Calculations on LaYPt4Si4 (space group Cmmm) (-1% uniaxial strain along [100]) with PET-OMAD-S (machine-learned potential) yield an average volume per atom of 17.9 Å³ per atom.

With DFT (PBE), we obtain for OsPBi (space group Pmn21) an average volume per atom of 19.6 Å³ per atom.

With DFT (PBE), we obtain for ordered Sn0.5Ge0.5O2 (space group Immm) an average volume per atom of 11.2 Å³ per atom.

With DFT (PBEsol), we obtain for ordered CsPbCl1.5Br1.5 (space group Pmmm) an average volume per atom of 37.9 Å³ per atom.

With SevenNet-l3i5+D3(BJ) (machine-learned potential), we obtain for ordered GaP0.4As0.4Sb0.2 (space group Imm2) an average volume per atom of 22.7 Å³ per atom.

With PBE+D3(BJ), we obtain for Pd3P2S8 (space group P-3m1) (+1.5% uniaxial strain along [1-100]) an average volume per atom of 22.4 Å³ per atom. In the lab, unstrained Pd3P2S8 (P-3m1) shows a volume of 22.54 Å³/atom (diffraction).

With PBE+D3(BJ), we obtain for WZrS3Se (space group P3m1) an average volume per atom of 19.9 Å³ per atom.

Calculations on InB2N3 (space group Cm) with DFT (PBE) yield an average volume per atom of 11.1 Å³ per atom.

With PET-MAD-S 1.6 (machine-learned potential), we obtain for YSc4N5 (space group I4/m) (-1% biaxial strain in the (110) plane) an average volume per atom of 11.8 Å³ per atom.

With DFT (PBE), we obtain for ordered Cd0.2Hg0.8Se (space group I-4m2) an average volume per atom of 30.6 Å³ per atom.

With DFT (PBEsol), we obtain for TiSiC2 (space group P3m1) an average volume per atom of 11.6 Å³ per atom.

With DFT-LDA, we obtain for ordered Zr0.5Ti0.5Si2 (space group F222) (+0.8% biaxial strain in the (001) plane) an average volume per atom of 15.0 Å³ per atom.

With DFT (PBE), we obtain for ordered Ta0.5Nb0.5As0.5P0.5 (space group Cm) an average volume per atom of 16.8 Å³ per atom.

With DFT (PBE), we obtain for Pd3Bi2Se2 (space group C2/m) (+2% biaxial strain in the (100) plane) an average volume per atom of 23.1 Å³ per atom.

With BLYP, we obtain for silver tantalate (AgTaO3) (space group R-3c) an average volume per atom of 12.9 Å³ per atom. Measurements on AgTaO3 (R3c) find a volume of 12.10 Å³/atom (diffraction).

With DFT (PBEsol), we obtain for ordered Ga0.5Al0.5Bi (space group P3m1) an average volume per atom of 31.9 Å³ per atom.

With r2SCAN meta-GGA, we obtain for B1 lithium chloride (+1% biaxial strain in the (110) plane) an average volume per atom of 16.9 Å³ per atom. Experiment gives unstrained LiCl (Fm-3m) a volume of 17.00 Å³/atom (diffraction).

Calculations on rock-salt TaC (space group Fm-3m) (-1.5% uniaxial strain along [001]) with revPBE yield an average volume per atom of 11.2 Å³ per atom. Experimentally, unstrained TaC (Fm-3m) has a volume of 11.04 Å³/atom (diffraction).

With PBE+D3(BJ), we obtain for GeSi5C5Sn (space group Pm) (+1% biaxial strain in the (001) plane) an average volume per atom of 12.6 Å³ per atom.

Calculations on Ta2PbSiGe4 (space group P-42m) (-2% biaxial strain in the (001) plane) with PET-MAD-S 1.6 (machine-learned potential) yield an average volume per atom of 25.6 Å³ per atom.

With DFT (PBEsol), we obtain for platinum (Pt) (+0.8% biaxial strain in the (001) plane) an average volume per atom of 15.1 Å³ per atom. In experiments on unstrained Pt (Fm-3m), the volume is 15.09 Å³/atom (diffraction).

With r2SCAN meta-GGA, we obtain for TiNiGe (space group Pnma) an average volume per atom of 13.7 Å³ per atom.

Calculations on CaF2-type cobalt disilicide with r2SCAN meta-GGA yield an average volume per atom of 12.5 Å³ per atom. In the lab, it shows a volume of 12.87 Å³/atom (diffraction).

Calculations on Ti2TaMoSi4 (space group Pmm2) with PET-OMAD-S (machine-learned potential) yield an average volume per atom of 14.7 Å³ per atom.

Calculations on Cs2HfI6 (space group Fm-3m) (+3% biaxial strain in the (110) plane) with DFT (PBE) yield an average volume per atom of 50.9 Å³ per atom. Measurements on unstrained Cs2HfI6 (Fm-3m) find a volume of 43.46 Å³/atom (diffraction).

With DFT-LDA, we obtain for Al6P5As (space group P-4m2) an average volume per atom of 20.5 Å³ per atom.

Calculations on Lu6Cr6Mn17 (space group Fm-3m) with DFT (PBE) yield an average volume per atom of 14.5 Å³ per atom.

Calculations on magnesium oxide (MgO) with PBEsol+D3(BJ) yield an average volume per atom of 9.3 Å³ per atom. Measurements on it find a volume of 9.34 Å³/atom (diffraction).

Calculations on In3Cu5O4 (space group Cm) (at 7.5 GPa) with DFT (PBE) yield an average volume per atom of 15.0 Å³ per atom.

Calculations on YSc2InN4 (space group P2/m) (+1.2% biaxial strain in the (001) plane) with DFT (PBEsol) yield an average volume per atom of 12.5 Å³ per atom.

Calculations on YScAl2N4 (space group P2/m) with DFT (PBE) yield an average volume per atom of 10.9 Å³ per atom.

Calculations on NbPtS2Se2 (space group C2/m) with rVV10 yield an average volume per atom of 22.1 Å³ per atom.